Calculated properties

rock salt ClCu; r2SCAN + SOC; band gap E_g including spin-orbit coupling (r2SCAN): 0.89 eV; vs lab value: ClCu (F-43m): band gap 3.4 eV
C6H4Cl2N2O in C2/c; r2SCAN + SOC; band gap E_g including spin-orbit coupling (r2SCAN): 3.06 eV
F4K2Sr in Pbam; r2SCAN + SOC; band gap E_g including spin-orbit coupling (r2SCAN): 6.76 eV
N2OS3 in Cc; r2SCAN + SOC; band gap E_g including spin-orbit coupling (r2SCAN): 2.33 eV
Sr2Pb in Pnma; r2SCAN + SOC; band gap E_g including spin-orbit coupling (r2SCAN): 0.26 eV
C14H8ClCrHgNO3 in P2_1; r2SCAN + SOC; band gap E_g including spin-orbit coupling (r2SCAN): 2.49 eV
Ag2Bi2CsRb3 in Pm; r2SCAN + SOC; band gap E_g including spin-orbit coupling (r2SCAN): 0.89 eV
As4Ba3O19U2 in C2/c; r2SCAN + SOC; band gap E_g including spin-orbit coupling (r2SCAN): 2.47 eV
ordered Mg0.5Hg0.5Se in Pna2_1; r2SCAN + SOC; band gap E_g including spin-orbit coupling (r2SCAN): 1.23 eV
C8H10CdCl2N4 in Pc; r2SCAN + SOC; band gap E_g including spin-orbit coupling (r2SCAN): 4.10 eV
Ag2LiRbTe2 in C2/m; r2SCAN + SOC; band gap E_g including spin-orbit coupling (r2SCAN): 0.83 eV
BeGeO4Rb2 in Fddd; r2SCAN + SOC; band gap E_g including spin-orbit coupling (r2SCAN): 4.37 eV
Ag3CrFO4 in P-43m; r2SCAN + SOC; band gap E_g including spin-orbit coupling (r2SCAN): 1.43 eV
AuBrFr2 in R-3m; r2SCAN + SOC; band gap E_g including spin-orbit coupling (r2SCAN): 2.82 eV
LiO4PdTl in Imma; r2SCAN + SOC; band gap E_g including spin-orbit coupling (r2SCAN): 1.28 eV
Br5RhSr4 in C2/m; r2SCAN + SOC; band gap E_g including spin-orbit coupling (r2SCAN): 1.13 eV
Li2NpO6Sc in R3; r2SCAN + SOC; band gap E_g including spin-orbit coupling (r2SCAN): 1.02 eV
NaIn2AlF6 in Fm-3m; r2SCAN + SOC; band gap E_g including spin-orbit coupling (r2SCAN): 3.52 eV
AlCl5Pb in C2/c; r2SCAN + SOC; band gap E_g including spin-orbit coupling (r2SCAN): 2.77 eV
CsO8P2Sb in R-3; r2SCAN + SOC; band gap E_g including spin-orbit coupling (r2SCAN): 4.09 eV
ordered Mg0.5Cd0.5O in I-42d; r2SCAN + SOC; band gap E_g including spin-orbit coupling (r2SCAN): 1.67 eV
As4In2Sr3 in C2/m; r2SCAN + SOC; band gap E_g including spin-orbit coupling (r2SCAN): 0.41 eV
CCa10O27P6 in P1; r2SCAN + SOC; band gap E_g including spin-orbit coupling (r2SCAN): 5.87 eV
CeO4Ti in P2/c; r2SCAN + SOC; band gap E_g including spin-orbit coupling (r2SCAN): 1.80 eV